Calculations on C₇H₆FNO₄ (C2/c) with r²SCAN+SOC yield a r2SCAN-calculated gap including spin-orbit effects of 3.55 eV. With r²SCAN+SOC, we obtain for AgCu₂TaS₄ (I-42m) a r2SCAN-calculated gap including spin-orbit effects of 0.76 eV. Calculations on Ca₅As₄P₄ (C2/m) with r²SCAN+SOC yield a r2SCAN-calculated gap including spin-orbit effects of 1.27 eV. Calculations on SnBr2 (Pnma) with r²SCAN+SOC yield a r2SCAN-calculated gap including spin-orbit effects of 2.67 eV. Measurements on SnBr2 (Pnma) find a band gap of 3.4 eV (powder, 300 K, diffuse reflectance). Calculations on Cs₂Sn₂O₃ (I2₁3) with r²SCAN+SOC yield a r2SCAN-calculated gap including spin-orbit effects of 1.65 eV. Calculations on C₆H₄Ag₂N₈ (Pna2₁) with r²SCAN+SOC yield a r2SCAN-calculated gap including spin-orbit effects of 1.90 eV. Calculations on majindeite (Mg₂Mo₃O₈) with r²SCAN+SOC yield a r2SCAN-calculated gap including spin-orbit effects of 1.98 eV. With r²SCAN+SOC, we obtain for RbLiZnBr4 (P21/m) a r2SCAN-calculated gap including spin-orbit effects of 4.07 eV. With r²SCAN+SOC, we obtain for C₈H₁₆N₄O₅ (P2₁) a r2SCAN-calculated gap including spin-orbit effects of 4.77 eV. With r²SCAN+SOC, we obtain for Si6O7Cl10 (P21/m) a r2SCAN-calculated gap including spin-orbit effects of 6.22 eV. With r²SCAN+SOC, we obtain for Na₅SbS₄Br₂ (Amm2) a r2SCAN-calculated gap including spin-orbit effects of 2.66 eV. With r²SCAN+SOC, we obtain for RaGaAtO6 (P312) a r2SCAN-calculated gap including spin-orbit effects of 1.49 eV. Calculations on KLi6TaO6 (R-3m) with r²SCAN+SOC yield a r2SCAN-calculated gap including spin-orbit effects of 4.94 eV. With r²SCAN+SOC, we obtain for KSrLaBr₆ (P-31c) a r2SCAN-calculated gap including spin-orbit effects of 4.28 eV. With r²SCAN+SOC, we obtain for Ca₂InGaF₈ (P2/m) a r2SCAN-calculated gap including spin-orbit effects of 2.68 eV. With r²SCAN+SOC, we obtain for PtS₂Cl₆ (P-1) a r2SCAN-calculated gap including spin-orbit effects of 1.89 eV. With r²SCAN+SOC, we obtain for palladium disulfide (P2₁/c) a r2SCAN-calculated gap including spin-orbit effects of 0.69 eV. When PdS2 (Pbca) is measured, the band gap is 0.7 eV. With r²SCAN+SOC, we obtain for ordered Rb₁.₅K₀.₅S (P-4m2) a r2SCAN-calculated gap including spin-orbit effects of 2.42 eV. With r²SCAN+SOC, we obtain for AgHgI₂ (P-1) a r2SCAN-calculated gap including spin-orbit effects of 1.70 eV. Calculations on Li₂B₂O₄(OH)₄ (P2₁/c) with r²SCAN+SOC yield a r2SCAN-calculated gap including spin-orbit effects of 4.46 eV. Calculations on C14H11ClN4O2S (P-1) with r²SCAN+SOC yield a r2SCAN-calculated gap including spin-orbit effects of 2.17 eV. With r²SCAN+SOC, we obtain for K₂Sr(SeO₄)₂ (R-3m) a r2SCAN-calculated gap including spin-orbit effects of 4.76 eV. With r²SCAN+SOC, we obtain for LaAc3Al4O12 (R-3m) a r2SCAN-calculated gap including spin-orbit effects of 4.36 eV. With r²SCAN+SOC, we obtain for RbSb₄F₁₃ (I4/m) a r2SCAN-calculated gap including spin-orbit effects of 5.18 eV. Calculations on K2NaScCl6 (P21/c) with r²SCAN+SOC yield a r2SCAN-calculated gap including spin-orbit effects of 4.59 eV. Calculations on KCrUO₆(NO₃) (P2₁/c) with r²SCAN+SOC yield a r2SCAN-calculated gap including spin-orbit effects of 2.24 eV. With r²SCAN+SOC, we obtain for NbIrSn (F-43m) a r2SCAN-calculated gap including spin-orbit effects of 0.82 eV. With r²SCAN+SOC, we obtain for Sn3(BF4)F5 (P21/c) a r2SCAN-calculated gap including spin-orbit effects of 4.66 eV. Calculations on KNaAs₃ (Fmmm) with r²SCAN+SOC yield a r2SCAN-calculated gap including spin-orbit effects of 0.16 eV. With r²SCAN+SOC, we obtain for KLi₂SrH₅ (P4/mmm) a r2SCAN-calculated gap including spin-orbit effects of 1.16 eV. Calculations on C11H14BrNO3S (P-1) with r²SCAN+SOC yield a r2SCAN-calculated gap including spin-orbit effects of 3.92 eV. With r²SCAN+SOC, we obtain for LaPaSi₂O₈ (I-4m2) a r2SCAN-calculated gap including spin-orbit effects of 2.97 eV.